Computed values

1. BiTlK2F6 (No. 4): HSE06 calculated smallest valence-to-conduction band separation at the same k-point 5.43 eV
2. Cs3As7 (No. 146): HSE06 calculated smallest valence-to-conduction band separation at the same k-point 1.44 eV
3. V2TiLi3O6 (No. 12): r2SCAN+U calculated smallest valence-to-conduction band separation at the same k-point 0.35 eV
4. LaCoAlCmO6 (R3): r2SCAN calculated smallest valence-to-conduction band separation at the same k-point 1.84 eV
5. Hg2GeSe4 (No. 82): HSE06 calculated smallest valence-to-conduction band separation at the same k-point 1.26 eV [experimental value: band gap = 1.17 eV (powder, UV-vis diffuse reflectance)]
6. Yb2BaF8 (No. 12): PBE calculated smallest valence-to-conduction band separation at the same k-point 0.21 eV
7. kotoite-type manganese orthoborate: HSE06 calculated smallest valence-to-conduction band separation at the same k-point 4.26 eV, ρ_calc 4.08 g/cm³ [experimental value: density = 3.98 g/cm³ (jimboite, measured specific gravity)]
8. MgSiN2 (magnesium silicon nitride) (No. 26): HSE06 calculated smallest valence-to-conduction band separation at the same k-point 4.75 eV, ρ_calc 3.17 g/cm³ [experimental value: MgSiN2 (Pna21): smallest direct gap = 6.35 eV (film, optical transmittance), density = 3.12 g/cm³ (X-ray density, X-ray powder diffraction)]